Simulation summary

With r²SCAN, we obtain for tetragonal Zn₃SSe₂ (space group I4̄m2) (+2.4% (001) biaxial strain, out-of-plane dimension fixed) a calculated smallest direct gap of 1.873 eV. Calculations on CsSnSbBr6 (space group P312) with r2SCAN0 yield a calculated smallest direct gap of 4.165 eV. With SCAN0, we obtain for rhombohedral B₃N₂As (space group R32) a calculated smallest direct gap of 3.413 eV. With HISS, we obtain for M-type lutetium tantalate (uniaxial [001] strain of -0.5%) a calculated smallest direct gap of 6.715 eV. With HSE, we obtain for monoclinic Cd₂Si₂P₃As (space group C2) (using the Mg₂Si₂P₃As cell parameters) a calculated smallest direct gap of 1.748 eV. Calculations on rhombohedral YSc₂AlN₄ (space group R3̄m) (under biaxial strain of +1.6% in the (101̄0) plane) with HSE yield a calculated smallest direct gap of 2.274 eV, an energy relative to the unstrained cell of 7.511 meV/atom and a mean in-plane stress, positive in tension of 6.454 GPa. Calculations on orthorhombic CdZnS₂ (space group Pmc2₁) with BLYP yield a calculated smallest direct gap of 1.455 eV. With BEEF-vdW, we obtain for cubic AcSCl (space group F4̄3m) (+1% (111) biaxial strain, out-of-plane dimension fixed) a calculated smallest direct gap of 3.851 eV. With rev-vdW-DF2, we obtain for triclinic tungsten thiotetrachloride (space group P1̄) a calculated smallest direct gap of 1.669 eV. With DD-RSH-CAM, we obtain for rhombohedral CaGa₂As₂O₇ (space group R32) a calculated smallest direct gap of 7.219 eV. Calculations on HfAs2O6F2 (space group P-3m1) with HSE06+D3 yield a calculated smallest direct gap of 5.907 eV. In the lab, unstrained YNbO4 (C2/c) shows an optical gap of 4.4 eV (luminescence excitation spectrum). Calculations on monoclinic yttrium niobate (space group P2/c) (using the InNbO₄ cell parameters) with HSEsol+SOC yield a calculated smallest direct gap of 5.157 eV. Calculations on Cu2TeI6 (space group R-3) with HSE06+D3 yield a calculated smallest direct gap of 2.118 eV. Calculations on Cd2SSe (space group I-42d) with LDA yield a calculated smallest direct gap of 0.491 eV. Calculations on tetragonal MgBeGe₂P₄ (space group I4̄) with HSE yield a calculated smallest direct gap of 2.018 eV. With PBE0, we obtain for monoclinic Bi₂LuO₄F (space group C2/m) a calculated smallest direct gap of 4.655 eV. Measurements on MgO2 (Pa-3) find an optical gap of 4.41 eV (nanostructure, UV-Vis absorption). Calculations on orthorhombic magnesium peroxide (space group Immm) with HSE yield a calculated smallest direct gap of 5.476 eV. When In2Ga3N5 (alloy, P63mc) is measured, the band gap is 2.05 eV (film, optical transmission). Calculations on tetragonal In₂Ga₃N₅ (space group I4̄m2) with HSE yield a calculated smallest direct gap of 1.648 eV. Calculations on RbKPdH2 (space group I4mm) with AM05 yield a calculated smallest direct gap of 1.249 eV. Calculations on Bi3SbSe2Te4 (space group R3m) (+0.75% uniaxial strain along [1-100]) with HSE06+D3(BJ) yield a calculated smallest direct gap of 0.626 eV, an energy relative to the unstrained cell of 0.309 meV/atom and a uniaxial stress, positive in tension of 0.432 GPa. Calculations on β-hafnium molybdate (uniaxial [100] strain of -1.5%) with AM05 yield a calculated smallest direct gap of 3.070 eV. Calculations on tetragonal CHN (at 3 GPa) with HSE06+D3 yield a calculated smallest direct gap of 7.889 eV. With HSE, we obtain for trigonal LiAgPbF₆ (space group P312) a calculated smallest direct gap of 2.773 eV. Calculations on tetragonal GaAl₂BN₄ (space group I4̄) (at 9 GPa) with PBE0 yield a calculated smallest direct gap of 5.098 eV.